## Sc2GaN3 in No. 164, (10-10) slab, 5.5 Å film
PW91 results
remark: doubtful: it includes the strain energy of another functional's geometry
surface formation energy: 1.85 J m⁻²

## ordered AlP0.5Sb0.5 in No. 156, (11-20) slab, 6.1 Å film
DFT (PBEsol) results
surface formation energy: 0.64 J m⁻²

## CdPbSSe in No. 160
DFT (PBE) results
computed widest gap in the density of states around E_F: 1.124 eV
computed highest occupied to lowest unoccupied eigenvalue gap: 1.124 eV

## LiP5 in Pna21, (100) surface, 5.3 Å film
HSE06 hybrid DFT results
ionisation energy: 4.97 eV

## ScGe2SbSe5 in No. 156, ultrathin sheet, 1 layer
rev-vdW-DF2 results
computed lowest direct band-gap energy E_dir: 0.770 eV

## NaGaSi2O6 in C2/c
DFT (PBEsol) results
directional harmonic mean hole mass ⟨1/m_h*⟩⁻¹: 2.961 mₑ

## ordered In0.6Al0.4P in No. 160, (11-20) slab, 6.1 Å film
DFT (PBEsol) results
ionisation energy: 5.48 eV

## θ-Al2O3, (100) slab, 11.5 Å film
revPBE+D3(BJ) results
computed lowest direct band-gap energy E_dir: 4.648 eV
measured: bulk Al2O3 (R-3c): band gap = 9.0 eV

## ordered Sc0.6In0.4N in No. 12, (100) slab, 13.8 Å film
PET-MAD-S 1.6 (machine-learned potential) results
surface formation energy: 2.62 J m⁻²

## Sr2H2ClBr in No. 99, neutral missing H atom (v_H), 24-atom cell, from the pure elements
DFT (PBEsol) results
formation energy E_f: 1.42 eV

## ZnSn2O3 in No. 11, ultrathin sheet, 1 layer
SevenNet-l3i5 (machine-learned potential) results
remark: doubtful: it includes the strain energy of another functional's geometry
formation energy from the elements: -1.21 eV per atom

## NiCu5 in Cmmm
DFT (PBEsol) results
lattice constant a: 3.561 Å
length of lattice vector b: 10.57 Å
c-axis lattice parameter: 3.532 Å
D_calc: 9.404 g/cc
mean NN distance: 2.486 Å
min. internuclear distance: 2.485 Å

## Hg2CdSeTe2 in No. 156, (11-20) slab, 4.6 Å film
r2SCAN meta-GGA results
computed lowest direct band-gap energy E_dir: 1.786 eV

## Zr2CS MAX phase in P63/mmc, neutral Zr-on-C antisite, 32-atom cell
r2SCAN meta-GGA results
mean outward displacement of first-shell atoms from the defect site: 0.157 Å
maximum host-atom displacement: 0.387 Å

## InS, Te substituting for S in a sheet, 1 in 18
DFT (PBEsol) results
computed widest gap in the density of states around E_F: 1.862 eV
computed highest occupied to lowest unoccupied eigenvalue gap: 1.862 eV

## Co3Ni2Si10 in R-3m, Au substituting for Ni, 25% Au
optB88-vdW results
density of electronic states g(E) within roughly 0.4 eV on either side of the Fermi level: 0.265 states/eV per atom

## Ta2LiS4 in No. 164, ultrathin sheet, 1 layer
PBE+D3(BJ) results
work function: 5.78 eV

## NbTaTiC3 in No. 107
MACE-MPA-0 (machine-learned potential) results
formation energy from the elements: -0.73 eV per atom

## HgMnTe2 in No. 160
PET-OMat-S (machine-learned potential) results
remark: not the ground state
G_VRH: 12.45 GPa
E_VRH: 33.39 GPa
C11: 56.05 GPa
C12: 27.41 GPa
C13: 22.90 GPa
C33: 56.14 GPa

## CaAl2PbSi in P3m1, (11-20) surface, 4.3 Å film
DFT (PBEsol) results
remark: doubtful: it includes the strain energy of another functional's geometry
surface formation energy: 0.67 J m⁻²

## ordered Ge0.5Sn0.5O2 in No. 65, (010) slab, 13.1 Å film
DFT (PBEsol) results
ionisation energy: 7.48 eV

## ZrSiS in No. 129, (100) slab, 8.8 Å film
r2SCAN meta-GGA results
surface formation energy: 1.76 J m⁻²

## MoGeSi in No. 43, (010) slab, 8.8 Å film
r2SCAN meta-GGA results
computed band gap: 0.00 eV

## SnPbSe2Te in No. 160, ultrathin sheet, 2 layers
r2SCAN+rVV10+SOC results
density of electronic states g(E) within roughly 0.2 eV on either side of the Fermi level: 0.363 states/eV per atom